1. AlZnCuP2 (Pmmm, #47), using the CuZnAlAs2 cell parameters: r2SCAN N(EF) 0.435 states/eV per atom
2. Hf2InCuO6 (P4/mmm, #123): SevenNet-l3i5 (machine-learned potential) (remark: without LO-TO splitting) ω_max(Γ) 753 cm⁻¹
3. zinc blende ZnSe (F-43m, #216), +3% (001) biaxial strain: MACE-MPA-0 (machine-learned potential) atomic volume 24.3 Å^3/atom; vs experiment: unstrained ZnSe (F-43m): volume = 22.76 Å³/atom (diffraction)
4. Li2Sr2CTe (Pmn21), +1.6% uniaxial strain along [100], other dimensions held: PBEsol computed Eg (direct) 0.623 eV
5. ordered In0.5Al0.5BN2 (P3m1, #156): PBEsol computed energy gap 0.88 eV
6. Sn2GeC (P-4m2, #115): PBE density of states within about 0.2 eV of the Fermi energy 0.189 states/eV per atom, mean magnitude of the group velocity on the Fermi surface 3.726 10⁵ m/s
7. BaB2MnO6 (R-3c, #167): PBE+U formation energy per atom -2.71 eV atom⁻¹
8. delta-WN, +3% (0001) biaxial strain, out-of-plane dimension fixed: CHGNet 0.3.0 (machine-learned potential) wavenumber of the lowest-lying optical phonon at the Brillouin zone centre (negative if imaginary) 109.8 cm⁻¹
9. Co2RuTa (P4/mmm, #123): PBE density of states within about 0.2 eV of the Fermi energy 1.063 states/eV per atom, mean magnitude of the group velocity on the Fermi surface 3.127 10⁵ m/s
10. ZnBeO2 (P3m1, #156): HSE06 computed energy gap 3.79 eV
11. MoSeTe (P-6m2, #187), -4.5% (0001) biaxial strain, out-of-plane dimension fixed: r2SCAN+D3(BJ) wavenumber of the lowest-lying optical phonon at the Brillouin zone centre (negative if imaginary) 31.02 cm⁻¹
12. CuAgYBaO5 (P4mm, #99), -1% (001) biaxial strain: PBE a 3.935 Å, c lattice constant 8.066 Å, calculated density 6.350 g/cc, mean nearest-neighbour (NN) spacing 2.151 Å, minimum distance from Y to its nearest neighbors 2.406 Å, distance from Y to its farthest first-shell neighbor 2.417 Å
13. GaInS3 (R3c, #161), -1.5% (0001) biaxial strain: r2SCAN wavenumber of the lowest-lying optical phonon at the Brillouin zone centre (negative if imaginary) 64.24 cm⁻¹
14. Sn2Cu3Ni3 (R3m, #160): PBEsol formation energy per atom -0.08 eV atom⁻¹
15. AuNiCs2F6 (Fm-3m, #225): PBE calculated density 6.203 g/cc, mean nearest-neighbour (NN) spacing 2.249 Å, a 8.796 Å, average distance from the Ni site to its 6 nearest neighbors 1.977 Å
16. Nb2S3Se (P3m1): GFN1-xTB (tight binding) density of states within about 0.2 eV of the Fermi energy 1.482 states/eV per atom
17. BiCrO3 (P4mm), at 6 GPa: SevenNet-0 (machine-learned potential) atomic volume 11.9 Å^3/atom; vs experiment: BiCrO3 (C2/c) at ambient pressure: volume = 11.78 Å³/atom (7 K, diffraction)
18. ordered In0.75Ga0.25Sb0.25As0.75 (Pm, #6), -2.25% (001) biaxial strain: WC atomic volume 27.5 Å^3/atom
19. SnZnO3 (R3m, #160), -1.2% (0001) biaxial strain: HSE06 computed Eg (direct) 0.979 eV; vs experiment: unstrained SnZnO3 (R-3): optical gap = 3.7 eV (at an unstated temperature, by optical absorption)
20. SnIn (P63/mmc, #194), +1% (11-20) biaxial strain, out-of-plane dimension fixed: PBEsol wavenumber of the lowest-lying optical phonon at the Brillouin zone centre (negative if imaginary) 70.59 cm⁻¹
21. PbB2GeO6 (R-3, #148), +1.5% (0001) biaxial strain: HSE06@PBE computed Eg (direct) 5.570 eV
22. ordered Mg0.2Cd0.6Zn0.2Te (Cm, #8), +1% (001) biaxial strain: PBEsol computed energy gap 0.99 eV
23. TaInS2 (P-6m2), +0.5% uniaxial strain along [1-100]: PBEsol average lateral strain -0.079 %
24. SnLi2Br4Cl2 (I4/mmm, #139): PBEsol wavenumber of the lowest-lying optical phonon at the Brillouin zone centre (negative if imaginary) -180.1 cm⁻¹, average high-frequency dielectric constant 3.661, polarization-averaged long-wavelength refractive index 1.913